When intermetallic ScZrNi2 (Amm2, #38) is calculated with r2SCAN, the B_0 is 123 GPa.
We ran r2SCAN on intermetallic KLa2Zn3Sn3 (P-6m2, #187) and found that its magnetic moment per atom is 0.0 μB/atom.
When MgB4O7 (Pmn21) is calculated with r2SCAN, the ΔH_f is -2.6 eV per atom.
When KLuTi2O6 (R3) is calculated with r²SCAN+U, the ΔH_f is -3.3 eV per atom.
We ran r²SCAN0 on BeSiO3 (Pbcm, #57) and found that its volume per atom is 10 Å^3/atom.
We ran r²SCAN+rVV10 on LiCu3Se3 (Pmmn) and found that its theoretical density is 5.54 g/cm3, its energy relative to competing phases is 33 meV atom⁻¹, its energy of cohesion is 3.57 eV per atom and its DOS at the Fermi level is 0.46 per eV per atom.
We ran the RPA on formation and cohesion (on PBEsol's orbitals) on C40 NbSi2 and found that its RPA formation energy is -0.53 eV per atom. As measured, it has a formation enthalpy of -138 kJ/mol (298 K).
When intermetallic Cs2HgSn (Cmme, #67) is calculated with HSE06, the calculated band-gap energy is 0.6 eV.
When LiCoO2 (lithium cobalt oxide) (P-1, #2) is calculated with r2SCAN, the ΔH_f is -1.7 eV per atom. In the lab, LiCoO2 (R-3m) shows a formation enthalpy of -678.1 kJ/mol, or -1.757 eV/atom (powder, 298 K, high-temperature oxide melt drop solution calorimetry).
We ran r2SCAN on Na2MnS3 (C2/m) and found that its largest atom-resolved magnetic moment is 3.05 μB, its spontaneous magnetization is 0.00 T and its energy gain of the FM state over the most stable alternative spin configuration is -18 meV per magnetic atom.
When intermetallic Rh4Pt2Al7 (P-1, #2) is calculated with r2SCAN, the volume per atom is 14 Å^3/atom.
We ran r²SCAN+rVV10 on Rb2PtI4 (P4/mmm) and found that its volume per atom is 44 Å^3/atom.
When Mn6Ge11O28 (P-1, #2) is calculated with r²SCAN+U+rVV10, the calculated band-gap energy is 2.0 eV.
We ran r2SCAN on VMnB3 (vanadium manganese boride) (Cmcm, #63) and found that its theoretical density is 5.73 g/cm3, its energy of cohesion is 5.97 eV per atom and its DOS at the Fermi level is 0.33 per eV per atom.
We ran r²SCAN+U+rVV10 on Mn2RuBr7 (manganese ruthenium bromide) (P2/c, #13) and found that its ΔH_f is -0.9 eV per atom.
We ran r2SCAN on wurtzite-stannite Cu2FeSnS4 and found that its magnetic moment per atom is 0.0 μB/atom.
When CaTiF6 (calcium titanium fluoride) (Fm-3m, #225) is calculated with r2SCAN, the ΔH_f is -3.9 eV per atom.
When K2Tl4Cu3Cl10 (potassium thallium copper chloride) (Pmm2, #25) is calculated with r2SCAN (remark: the magnetic order is undecided), the largest atom-resolved magnetic moment is 0.26 μB, the spontaneous magnetization is 0.02 T, the absolute spin polarisation at the Fermi level is 99 % and the energy gain of the FM state over the most stable alternative spin configuration is 0.0 meV per magnetic atom.
We ran PBE on intermetallic GdPd6Pt (Fm-3m, #225) and found that its largest atom-resolved magnetic moment is 6.91 μB, its spontaneous magnetization is 0.62 T, its absolute spin polarisation at the Fermi level is 0.0 % and its energy gain of the FM state over the most stable alternative spin configuration is 0.0 meV per magnetic atom.
We ran HSE06 on Na2MnGeO4 (Pc, #7) and found that its calculated minimum direct band gap is 3.30 eV.
When Li2MgCl4 (I-42m) is calculated with HSEsol, the ΔH_f is -2.0 eV per atom.
We ran r2SCAN on intermetallic SmCd3 (P6_3/mmc, #194) (remark: 4f moments left out) and found that its magnetic moment per atom is 0.0 μB/atom.
When U2Ga2Te (R-3m) is calculated with PBE, the largest atom-resolved magnetic moment is 2.38 μB, the spontaneous magnetization is 0.53 T, the absolute spin polarisation at the Fermi level is 79 % and the energy gain of the FM state over the most stable alternative spin configuration is 14 meV per magnetic atom.
When LuMg2TaN4 (lutetium magnesium tantalum nitride) (C2, #5) is calculated with G0W0@r²SCAN (with r²SCAN's spin-orbit coupling added), the calculated minimum direct band gap (G0W0+SOC) is 2.32 eV and the calculated minimum direct gap minus fundamental gap from G0W0 with spin-orbit coupling is 0.82 eV.
When Cs2NiBr6 (Fm-3m) is calculated with PBE, the magnetic moment per atom is 0.0 μB/atom.
We ran PBE on K2NaInP2 (Ibam) and found that its theoretical density is 2.74 g/cm3, its energy relative to competing phases is -43 meV atom⁻¹ and its energy of cohesion is 2.46 eV per atom. When K2NaInP2 (phase not stated) is measured, the density is 2.813 g/cm³ (orthorhombic, X-ray density).
When YAlWO6 (yttrium aluminum tungsten oxide) (P312, #149) is calculated with r2SCAN, the magnetic moment per atom is 0.0 μB/atom.
We ran r2SCAN on Pa3Os2RhP3 (P-6m2) and found that its theoretical density is 12.84 g/cm3, its energy relative to competing phases is 12 meV atom⁻¹, its energy of cohesion is 6.73 eV per atom and its DOS at the Fermi level is 0.53 per eV per atom.
We ran PBE on Ta2VCo2Si3 (tantalum vanadium cobalt silicide) (Cmcm, #63) and found that its magnetic moment per atom is 0.0 μB/atom.
When MnPdF6 (manganese palladium fluoride) (P312, #149) is calculated with r²SCAN+U, the volume per atom is 15 Å^3/atom.
We ran r2SCAN on Li3Nb2S4Cl (R-3m) and found that its theoretical density is 3.88 g/cm3, its energy relative to competing phases is 9 meV atom⁻¹ and its energy of cohesion is 4.68 eV per atom.
When Li2TiGeO5 (P1, #1) is calculated with r2SCAN, the elastic shear modulus is 64 GPa and the Young's modulus E is 150 GPa.